Calculated properties

compound, symmetry, functional, theoretical Eg [eV], experiment
HfONH, Pnma, DD-RSH-CAM with spin-orbit coupling, 5.11, -
Cs2CdBr2Cl2, P2_1/m, r²SCAN+rVV10, 4.25, -
Mn3NbO8, Cmmm, r2SCAN, 0.00, -
Y4Ir7Ga6, Im-3m, PBE, 0.00, -
Ti4Nb5Cu, R-3m, r2SCAN, 0.00, -
BiSeCl, Pnma, HSE06, 2.53, -
V5C3H2, R-3m, r2SCAN, 0.00, -
K2MgSi2N4, C222, HSE06, 3.85, -
La2InSe4Br, Pbam, r2SCAN, 1.06, -
AuCN, P6mm, HSE06, 1.53, -
SrMgCu2P2, P6_3/mmc, HSE06, 0.36, -
GeH4, Immm, r²SCAN+D4, 1.74, -
Th3Sn2Te2, I2_13, PBE, 0.00, -
RhPtGe, P-62m, r2SCAN, 0.00, -
KSi3AsS5, P1, r2SCAN, 2.29, -
LiScBr4, P2, DD-r²SCANH with spin-orbit coupling, 5.10, -
MnCuSb, P4/nmm, PBE, 0.00, "MnCuSb (F-43m): band gap = 0 eV (a metal, no gap)"
Sr4Sn3VO12, P2_1, r²SCANh, 2.28, -
Mg2MnPCl3, P3m1, r²SCAN+rVV10, 0.56, -
Sc2Te3, Fddd, HSE06, 0.60, -
1T-Sc2CCl2, P-3m1, HSE06, 1.63, -
orthorhombic BaGeO3, -, HSE06, 5.50, -
Tl2HgTiSe4, I-42m, HSE06, 1.60, -
chalcopyrite CuInTe2, -, HSE06, 1.02, band gap = 0.95 eV